{"compound": "Ti4CoBi2", "space_group": "I4/mcm", "method": "DFT-PBE", "magnetic moment [μB per atom]": 0.0}
{"compound": "HfTa2Nb2N5", "space_group": "I4mm", "system": "+0.75% biaxial strain parallel to (001)", "method": "SevenNet-0 (machine-learned potential)", "volume [Å³ per atom]": 11}
{"compound": "ZnO", "space_group": "P42/mnm", "method": "HSE06@PBE", "theoretical band gap [eV]": 2.6, "lab value": "ZnO (P63mc): band gap 3.37 eV (powder, 10 K, photoluminescence)"}
{"compound": "WMoSe4", "space_group": "P-6m2", "system": "+1.5% biaxial strain in the (0001) plane", "method": "PBE+D3(BJ)", "lattice constant a [Å]": 3.329, "lattice constant c [Å]": 12.68, "density [g/cm³]": 8.127, "mean distance to the nearest neighbour [Å]": 2.542, "shortest distance from Mo to its first shell of neighbours [Å]": 2.538, "longest distance from Mo to its first shell of neighbours [Å]": 2.538}
{"compound": "ordered W0.875Mo0.125", "space_group": "P-4m2", "system": "-1% strain applied along the [110] axis", "method": "EAM (force field)", "volume [Å³ per atom]": 17}
{"compound": "Sr2HfMnO6", "space_group": "P4/mmm", "system": "+4.5% uniaxial strain along [100], other dimensions held", "method": "DFT-PBEsol", "remark": "not the ground state", "largest spin moment on one atom [μB]": 2.759, "energy relative to the unstrained cell [meV/atom]": 22.45, "uniaxial stress, positive in tension [GPa]": 12.10}
{"compound": "GaS", "system": "two-dimensional (2D) nanosheet", "method": "HSE06+D3(BJ)", "theoretical band gap [eV]": 3.3}
{"compound": "Mn2Co2N", "space_group": "P4/mmm", "system": "-2% biaxial strain in the (110) plane", "method": "DFT-PBEsol", "theoretical band gap [eV]": 0.0}